1. tetragonal perovskite barium titanium oxide: r²SCAN (remark: without LO-TO splitting) highest Γ-point phonon frequency 553 1/cm [experimental value: highest zone-centre phonon = 519 cm⁻¹ (polycrystal, Raman)]
2. Pb3SnTi2O9 (space group Cm, No. 8): DFT-LDA (remark: without LO-TO splitting) highest Γ-point phonon frequency 801 1/cm
3. rocksalt tantalum monocarbide: GGA-PBEsol (remark: without LO-TO splitting) highest Γ-point phonon frequency 566 1/cm
4. rock-salt VC (space group Fm-3m): GFN1-xTB (tight binding) (remark: without LO-TO splitting) highest Γ-point phonon frequency 434 1/cm